DFT results

formula & symmetry & functional & K$_0$ [GPa] & experiment \\
\hline
Sc$_3$As$_2$S & Immm, #71 & r2SCAN & 95 & - \\
IrIn5 & Pmma & r2SCAN & 72 & - \\
Hf$_4$GaN$_2$ & P6$_3$/mmc, #194 & r2SCAN & 181 & - \\
full-Heusler Co$_2$FeIn & - & r2SCAN & 164 & - \\
Re$_2$C & P6$_3$/mmc, #194 & r2SCAN & 425 & bulk modulus = 375 GPa (single crystal, single-crystal XRD under compression) \\
Ba$_3$Sc$_2$O$_7$ & I4/mmm, #139 & r2SCAN & 107 & - \\
MnFe$_3$Al$_4$ & P4/mmm, #123 & PBEsol & 177 & - \\
ZnInAsSe & R3m, #160 & r2SCAN & 59 & - \\